Calculated properties

crystal & space group & theory & remark & result & expt. \\
\hline
calcium chromite (CaCr$_2$O$_4$) & P2/c & r2SCAN+U & - & maximum atomic magnetic moment μ$_{max}$ 2.40 μ_B; net magnetization 0.00 T; energy gain of the FM state over the most stable alternative spin configuration -35 meV per magnetic atom & CaCr2O4 (Pnma): ordered moment = 2.88 μB (for Cr, 1.5 K, neutron powder diffraction) \\
LiCrGeO4 & P-4m2 & r2SCAN+U & - & maximum atomic magnetic moment μ$_{max}$ 2.38 μ_B; net magnetization 0.00 T; energy gain of the FM state over the most stable alternative spin configuration -32 meV per magnetic atom & - \\
SrCaVO$_4$ & I4mm & r2SCAN+U & - & maximum atomic magnetic moment μ$_{max}$ 0.75 μ_B; net magnetization 0.00 T; energy gain of the FM state over the most stable alternative spin configuration -71 meV per magnetic atom & - \\
Fe$_6$Rh$_9$Sn$_5$ & I$\bar{4}$ & PBE & - & maximum atomic magnetic moment μ$_{max}$ 3.13 μ_B; net magnetization 0.79 T; magnitude of the spin polarisation of the Fermi-level density of states 31 %; energy gain of the FM state over the most stable alternative spin configuration 62 meV per magnetic atom & - \\
AgPt$_3$O$_6$ & Cmmm & r²SCAN & the magnetic order is undecided & maximum atomic magnetic moment μ$_{max}$ 0.24 μ_B; net magnetization 0.07 T; magnitude of the spin polarisation of the Fermi-level density of states 31 %; energy gain of the FM state over the most stable alternative spin configuration 0.0 meV per magnetic atom & - \\
ScFe$_3$N & P4/mmm & r²SCAN & the magnetic order is undecided & maximum atomic magnetic moment μ$_{max}$ 2.90 μ_B; net magnetization 1.53 T; magnitude of the spin polarisation of the Fermi-level density of states 66 %; energy gain of the FM state over the most stable alternative spin configuration 3 meV per magnetic atom & - \\
dilithium cuprate (Li$_2$CuO$_2$) & Immm & r2SCAN+rVV10 & - & maximum atomic magnetic moment μ$_{max}$ 0.63 μ_B; net magnetization 0.00 T; energy gain of the FM state over the most stable alternative spin configuration -4 meV per magnetic atom & ordered moment = 0.92 μB (for Cu, very low temperature), saturation moment per atom = 0.198 μB (single crystal, in a saturating field, 1.45 K, pulsed-field magnetization to 60 T) \\
LiVCl$_3$ & P6$_3$/mmc & r2SCAN+U+rVV10 & - & maximum atomic magnetic moment μ$_{max}$ 2.47 μ_B; net magnetization 0.00 T; energy gain of the FM state over the most stable alternative spin configuration -79 meV per magnetic atom & - \\
K$_2$MnBr$_6$ & Fm$\bar{3}$m & PBE & - & maximum atomic magnetic moment μ$_{max}$ 2.94 μ_B; net magnetization 0.00 T; energy gain of the FM state over the most stable alternative spin configuration -5 meV per magnetic atom & - \\
EuNi$_4$B$_4$ & P4$_2$/n & PBE & - & maximum atomic magnetic moment μ$_{max}$ 6.50 μ_B; net magnetization 0.00 T; magnitude of the spin polarisation of the Fermi-level density of states 0.0 %; energy gain of the FM state over the most stable alternative spin configuration -2 meV per magnetic atom & - \\
Rb$_2$KFeF$_6$ & P2$_1$/c & PBEsol & - & maximum atomic magnetic moment μ$_{max}$ 3.90 μ_B; net magnetization 0.00 T; energy gain of the FM state over the most stable alternative spin configuration -1 meV per magnetic atom & - \\
Li$_5$Fe$_3$F$_{12}$ & P1 & r2SCAN+U & the magnetic order is undecided & maximum atomic magnetic moment μ$_{max}$ 4.06 μ_B; net magnetization 0.29 T; energy gain of the FM state over the most stable alternative spin configuration -20 meV per magnetic atom & - \\
GdWO$_4$Cl & C2/m & r²SCAN & the magnetic order is undecided & maximum atomic magnetic moment μ$_{max}$ 6.88 μ_B; net magnetization 0.00 T; energy gain of the FM state over the most stable alternative spin configuration 0.0 meV per magnetic atom & - \\
Li2FeO4 & I-42d & r2SCAN+U & - & maximum atomic magnetic moment μ$_{max}$ 1.42 μ_B; net magnetization 0.00 T; energy gain of the FM state over the most stable alternative spin configuration -14 meV per magnetic atom & - \\
Mn2Rh4PtAlB2 & P4/mbm & r²SCAN & - & maximum atomic magnetic moment μ$_{max}$ 4.05 μ_B; net magnetization 0.00 T; magnitude of the spin polarisation of the Fermi-level density of states 0.0 %; energy gain of the FM state over the most stable alternative spin configuration -54.4 meV per magnetic atom & - \\
KTcCl4 & Cm & r²SCAN & the magnetic order is undecided & maximum atomic magnetic moment μ$_{max}$ 1.62 μ_B; net magnetization 0.00 T & - \\